* Cu2CoSiS4 (space group I-42m), -0.8% biaxial strain in the (001) plane: DFT-r2SCAN net magnetization 0.00 μB per atom
* cobaltous chloride (CoCl2) (space group C2/m), constrained to the FeCl2 lattice: DFT (LDA) net magnetization 0.00 μB per atom
* BaSrFeBiO6 (space group F-43m): optB86b-vdW (remark: not the ground state) net magnetization 0.30 μB per atom
* O3-potassium chromium disulfide, under biaxial strain of -1.2% in the (0001) plane: DFT-r2SCAN net magnetization 0.75 μB per atom
* C14 Laves phase NbFe2 (space group P63/mmc), under biaxial strain of -3% in the (0001) plane: DFT (LDA) (remark: doubtful) net magnetization 0.16 μB per atom
* TiVS2Se2 (space group P3m1): PBE+D3(BJ) net magnetization 0.13 μB per atom
* BaMnSn2 (space group I4/mmm): DFT-r2SCAN net magnetization 0.00 μB per atom
* FeCo2Ni (space group P4/mmm): DFT-PBE net magnetization 1.65 μB per atom
* FeMnCuNi (space group Pmmm): DFT-PBE (remark: not the ground state) net magnetization 1.57 μB per atom
* Li4Mg8Gd (space group C2/m): PBE+U net magnetization 0.00 μB per atom
* LaYCo4Au4As4 (space group Pm), uniaxial strain ε = +2% along [100]: DFT-PBEsol net magnetization 0.10 μB per atom
* PtFe (space group R-3m), under biaxial strain of -3% in the (0001) plane: DFT-PBEsol (remark: not the ground state) net magnetization 0.00 μB per atom; vs experimental value: unstrained PtFe (P4/mmm): saturation moment per atom = 1.7 μB (magnetization)
* AgCrF3 (space group I4/mcm), ferromagnetic order: PBE+U net magnetization 0.75 μB per atom
* Pb2FeNbO6 (space group P4/mmm), constrained to the Ba2FeNbO6 lattice: DFT-PBE net magnetization 0.41 μB per atom
* NaVO2 (space group C2/m): DFT-r2SCAN net magnetization 0.50 μB per atom
* Pb2CoHgO4 (space group P4/mmm): DFT-r2SCAN net magnetization 0.25 μB per atom
* BaLaFe2O6 (space group Fm-3m), spins ferromagnetic: DFT (LDA) net magnetization 0.63 μB per atom
* NiBr2 (space group R-3m), +1.6% biaxial strain in the (0001) plane: vdW-DF-C09 net magnetization 0.67 μB per atom
* PdCo (space group P-3m1), under biaxial strain of -3% in the (0001) plane: DFT-PBE (remark: not the ground state) net magnetization 0.00 μB per atom; vs experimental value: unstrained PdCo (alloy, Fm-3m): saturation moment per atom = 1.165 μB (magnetic induction)
* Co3PdMn2 (space group P3m1): RPBE net magnetization 0.92 μB per atom
* MnCr2O4 (space group F-43m), +2% biaxial strain in the (001) plane, other dimensions held: PBEsol+U net magnetization 0.86 μB per atom; vs experimental value: unstrained MnCr2O4 (spinel, Fd-3m): saturation moment per atom = 0.166 μB
* Ru2CoNi (space group P3m1): DFT-PBEsol net magnetization 0.49 μB per atom
* KLiMnS2 (space group I-4m2): PW91 (remark: not the ground state) net magnetization 1.00 μB per atom
* CdVFeO4 (space group Pnma): PBE+U net magnetization 0.00 μB per atom
* CoNiCuAl (space group P4mm), constrained to the PtNiCuAl lattice: SCAN net magnetization 0.47 μB per atom
* ZrRu6Si6 (space group P6/mmm): TPSS (remark: doubtful) net magnetization 0.07 μB per atom
* tetrairon mononitride (Fe4N) (space group Pm-3m), uniaxial strain ε = +0.5% along [001]: LDA (VWN) net magnetization 1.45 μB per atom; vs experimental value: unstrained Fe4N (Pm-3m): saturation moment per atom = 1.78 μB
* MnAu4 (space group I4/m): DFT-PBEsol net magnetization 0.84 μB per atom; vs experimental value: saturation moment per atom = 0.83 μB (Ni4Mo type, extrapolated to 0 K)
* Ni6GaAl (space group P4/mmm), at 4.5 GPa: DFT-PBEsol net magnetization 0.17 μB per atom
* Cr2As (space group P4/nmm), -1% biaxial strain in the (001) plane: DFT (LDA) net magnetization 0.00 μB per atom
* IrCo2NiAl4 (space group P4/mmm): DFT-PBEsol net magnetization 0.09 μB per atom
* Mn3Ni20As6 (space group Fm-3m): DFT-PBE net magnetization 0.49 μB per atom